First-principles data

ordered KSe₀.₅S₀.₅ (space group P6₃mc, #186), (0001)-plane biaxial strain: +4.5%, cell clamped out of plane by DFT (PBEsol) (remark: doubtful) -> εs 8.9
LuBiO3 (space group R-3), at 6 GPa by r2SCAN meta-GGA -> εs 24.6
Ba₂MgS₂Br₂ (space group I4/mmm, #139) by DFT (PBEsol) -> εs 14.3
tetragonal LaVO4 (space group I41/amd) by DFT (PBEsol) -> εs 12.5
BiSbO₃ (space group Pna2₁, #33) by DFT (PBEsol) -> εs 30.7
ScAuO₂ (space group R-3m, #166) by DFT (PBEsol) -> εs 15.0
Cd₂YSbO₆ (space group R3, #146) by DFT (PBEsol) -> εs 16.6
CdBeZn₂S₄ (space group P3m1, #156) by r2SCAN meta-GGA -> εs 8.6
CdN6 (space group C2), +2.4% uniaxial strain along [100] by DFT (PBEsol) -> εs 8.0
CsKSe (space group P42/mmc) by DFT (PBEsol) -> εs 7.8
NaLiH₄O₂BrI (space group Pm, #6), at 2 GPa by r²SCAN+D3(BJ) -> εs 8.1
LiIO₃ (space group Pmn2₁, #31) by DFT (PBEsol) -> εs 9.5; vs observed: LiIO3 (P63): static permittivity = 6.6 (for longitudinal-wave transducer element)
NaSbTe2 (space group C2/m) by DFT (PBEsol) (remark: doubtful: it relaxed to a cell whose proportions differ from the given one's by over 8%) -> εs 49.4
SrAl₂Te₄ (space group I422, #97), (001)-plane biaxial strain: -2.25%, cell clamped out of plane by DFT (PBEsol) -> εs 12.4
ordered Ba₁.₅Sr₀.₅HfSe₃S (space group C2, #5) by r2SCAN meta-GGA -> εs 10.6
ordered Mg₀.₄Cd₀.₆S₀.₈Se₀.₂ (space group R3m, #160) by DFT (PBEsol) (remark: doubtful) -> εs 8.6
Rb₂ZrCl₂Br₄ (space group C2/m, #12), with the lattice vectors of Rb₂TiCl₂Br₄ by DFT (PBEsol) -> εs 9.3
ordered Mg₀.₂₅Cd₀.₅Hg₀.₂₅S (space group I-42m, #121) by DFT (PBEsol) (remark: doubtful) -> εs 10.7
Ge3N4 (space group I-43d) by r²SCAN+D3(BJ) -> εs 11.2; vs observed: Ge3N4 (phase not stated): static permittivity = 6.5 (film)
ordered CdAl₀.₅In₁.₅O₄ (space group R-3m, #166) by DFT (PBEsol) (remark: doubtful) -> εs 11.3
Pb2O3 (space group P21/c), at 12 GPa by r2SCAN meta-GGA -> εs 27.9; vs observed: Pb2O3 (P21/c) at ambient pressure: static permittivity = 15 (powder, 300 K, dielectric measurement)
LaNbO4 (space group I41/a) by r2SCAN meta-GGA -> εs 16.8; vs observed: LaNbO4 (phase not stated): static permittivity = 19.3 (ceramic, sintered at 1250 C)
ordered MgSn₀.₅Si₀.₅N₂ (space group I-42m, #121), uniaxial strain ∥ [100]: -4.5% by r2SCAN meta-GGA -> εs 8.9
ordered ZnS₀.₈Te₀.₂ (space group I-4m2, #119) by DFT (PBEsol) (remark: doubtful) -> εs 9.8
PbBiVO₅ (space group P-1, #2) by r2SCAN meta-GGA -> εs 25.0
CsAlC₂O₆ (space group R-3, #148) by DFT (PBEsol) -> εs 6.4
Mg₂YSbO₆ (space group R-3, #148) by r²SCAN+D3(BJ) -> εs 10.8
ilmenite-type CaSnO₃, (0001) in-plane biaxial strain of -2% by r2SCAN meta-GGA -> εs 9.7; vs observed: unstrained CaSnO3 (Pnma): static permittivity = 14 (ceramic)
Ba₃SSe₂ (space group Immm, #71) by DFT (PBEsol) -> εs 14.4
Ba2SrSeO6 (space group Fm-3m) by r2SCAN meta-GGA -> εs 16.8
Rb₂InBiIBr₅ (space group P1, #1) by DFT (PBEsol) (remark: doubtful) -> εs 16.7
Cu2CdTiS4 (space group I-42m), -1.5% uniaxial strain along [100] by r2SCAN meta-GGA (remark: doubtful) -> εs 13.1